We ran DFT-PBE on BaPt₂S₃ (P4₁2₁2, tetragonal) (under biaxial strain of +1.6% in the (001) plane, other dimensions fixed) and found that its average nearest-neighbour interatomic distance is 2.486 Å, its min. Pt–1NN distance is 2.332 Å and its longest Pt–neighbour distance in the first coordination sphere is 2.360 Å.
When layered LiNiO₂ (+2.4% (0001) biaxial strain) is calculated with SevenNet-0 (machine-learned potential), the volume per atom is 9.0 Å3/atom.
We ran DFT-r2SCAN on Sn2Cd2Se3Te (P4/mmm) (on the lattice of Sn2Ge2Se3Te) and found that its average nearest-neighbour interatomic distance is 2.956 Å and its mean bond length between the Cd site and its 6 nearest neighbours is 2.966 Å.
When Na5AgMn3O6 (C2/c) is calculated with DFT-r2SCAN, the maximum spin magnetic moment on a single atom is 4.380 μB.
We ran MACE-MPA-0 (machine-learned potential) on ordered Mg₀.₅Zn₀.₅Pt₃O₄ (Pm3̄, cubic) and found that its G_VRH is 42.68 GPa, its E_VRH is 119.3 GPa, its elastic modulus C11 is 262.5 GPa, its elastic modulus C12 is 159.6 GPa and its elastic modulus C44 is 37.67 GPa.
When ordered Mg₇Al₀.₅Ga₀.₅ (Amm2, orthorhombic) (+3% shear, axes [100] and [001]) is calculated with DFT-PBEsol, the average nearest-neighbour interatomic distance is 3.039 Å, the min. Ga–1NN distance is 2.998 Å and the longest Ga–neighbour distance in the first coordination sphere is 3.174 Å.
When Cr₂AlVSe₆ (R3, rhombohedral) is calculated with MACE-MPA-0 (machine-learned potential), the lowest Γ-point phonon frequency excluding acoustic modes (imaginary reported as negative) is 106.3 cm^-1.
When MnNiF₄ (Cmmm, orthorhombic) is calculated with PET-OMat-S (machine-learned potential), the bulk modulus B0 is 94 GPa.
We ran DFT-r2SCAN on SnSi4C5 (P3m1) (-3.6% biaxial strain in the (0001) plane) and found that its lowest Γ-point phonon frequency excluding acoustic modes (imaginary reported as negative) is 105.9 cm^-1.
When ordered GaSe₀.₅S₀.₅ (Pmn2₁, orthorhombic) is calculated with DFT-PBE, the formation energy per atom is -0.54 eV atom⁻¹.
When ZrGeO₄ (P4̄m2, tetragonal) is calculated with HSEsol, the calculated Eg is 2.29 eV.
When Ti₂W₃CN₄ (P3m1, trigonal) (-1.5% (0001) biaxial strain) is calculated with revPBE, the electronic density of states near the Fermi level (within about 0.2 eV) is 0.383 states/eV per atom.
We ran MACE-MPA-0 (machine-learned potential) on La₃BiO₄Cl₄ (I4mm, tetragonal) and found that its elastic modulus C44 is 17.92 GPa, its Poisson's ratio (Voigt–Reuss–Hill average) is 0.321, its polycrystalline longitudinal sound velocity is 3.966 km/s, its transverse acoustic velocity vT in polycrystalline form is 2.034 km/s and its Debye characteristic temperature from elastic data is 250.9 K.
We ran PET-MAD-S 1.6 (machine-learned potential) on ordered WS₁.₅Se₀.₅ (Pm, monoclinic) (remark: doubtful: it includes the strain energy of another functional's geometry) and found that its formation energy per atom is -0.85 eV atom⁻¹.
When Si₂GeO₆ (C222, orthorhombic) (+1.5% (001) biaxial strain) is calculated with rigid-ion Morse (force field), the elastic strain energy is 2.697 meV atom⁻¹ and the average in-plane stress (tensile positive) is 1.924 GPa.
When ordered Sn₀.₅Ge₀.₅O₂ (Imm2, orthorhombic) is calculated with DFT-PBEsol (remark: doubtful: it includes the strain energy of another functional's geometry), the formation energy per atom is -1.75 eV atom⁻¹.
When PbAl₂HfO₆ (P4/mmm, tetragonal) is calculated with DFT-PBE, the elastic modulus C33 is 311.9 GPa, the elastic modulus C44 is 130.1 GPa, the Poisson's ratio (Voigt–Reuss–Hill average) is 0.245, the polycrystalline longitudinal sound velocity is 6.394 km/s, the transverse acoustic velocity vT in polycrystalline form is 3.716 km/s and the Debye characteristic temperature from elastic data is 561.8 K.
We ran DFT-PBEsol on CrMoN₂ (P3̄m1, trigonal) (remark: without LO-TO splitting) and found that its ω_max(Γ) is 650 cm^-1.
We ran rev-vdW-DF2 on tetragonal FeTe (P4/nmm, tetragonal) and found that its volume per atom is 21.1 Å3/atom. Experimentally, FeTe (P63/mmc) has a volume of 17.67 Å³/atom (diffraction).
When Mg₂CdZn₃O₆ (Pmmm, orthorhombic) (under biaxial strain of +1.6% in the (001) plane, other dimensions fixed) is calculated with revPBE, the calculated Eg is 1.02 eV.
We ran DFT-PBE on MoCrSb₄ (P2, monoclinic) and found that its min. Cr–1NN distance is 2.724 Å and its longest Cr–neighbour distance in the first coordination sphere is 2.754 Å.
We ran DFT-PBEsol on NaCuZnTe₂ (P4̄m2, tetragonal) and found that its volume per atom is 24.9 Å3/atom.
When ordered CaS₀.₅Se₀.₅ (P6̄m2, hexagonal) is calculated with SevenNet-0 (machine-learned potential), the formation energy per atom is -1.95 eV atom⁻¹.
We ran revPBE on ordered Sn₀.₅Si₀.₅O₂ (I4̄, tetragonal) and found that its formation energy per atom is -1.81 eV atom⁻¹.
When ordered In₀.₅Ga₀.₅Se (R3m, rhombohedral) (+2% (0001) biaxial strain) is calculated with PET-MAD-S 1.6+D3(BJ) (machine-learned potential), the elastic strain energy is 6.321 meV atom⁻¹ and the average in-plane stress (tensile positive) is 1.786 GPa.
When CsAu (Pm-3m) (-0.75% uniaxial strain along [111]) is calculated with DFT-r2SCAN, the harmonic average of the effective mass of holes over crystal directions is 0.138 mₑ.
We ran HSE06@PBE on perovskite MgGeO3 (Pnma) (+1.5% uniaxial strain along [001]) and found that its calculated minimum direct band gap is 4.573 eV. When unstrained MgGeO3 (Pbca) is measured, the optical gap is 5.68 eV (polycrystal, 295 K, diffuse reflectance).
When InCu7O4 (C2/m) (+1.5% biaxial strain in the (001) plane) is calculated with DFT-r2SCAN, the a-axis length is 6.479 Å, the unit-cell parameter b is 6.088 Å, the lattice parameter c is 8.836 Å, the density is 6.029 g/cc, the average nearest-neighbour interatomic distance is 1.892 Å and the min. O–1NN distance is 1.827 Å.
When Pt₂RuNiSi₄ (Pm, monoclinic) is calculated with DFT-PBEsol, the magnetic moment per atom is 0.03 μ_B/atom.
When ordered Sn₀.₀₆₂₅Ge₀.₀₆₂₅Si₀.₈₇₅ (P4̄2m, tetragonal) is calculated with PET-OMat-S (machine-learned potential) (remark: without LO-TO splitting), the ω_max(Γ) is 486 cm^-1.
We ran DFT-PBE on a freestanding sheet of CdF₂ (biaxial in-plane strain ε = +3%) and found that its average nearest-neighbour interatomic distance is 2.306 Å, its height difference Δz between the highest and lowest atoms is 1.854 Å, its min. Cd–1NN distance is 2.306 Å and its longest Cd–neighbour distance in the first coordination sphere is 2.306 Å.
When ordered Sc₀.₅In₀.₅N (P4/mmm, tetragonal) is calculated with DFT-PBE, the elastic modulus C33 is 275.9 GPa and the elastic modulus C44 is 125.7 GPa.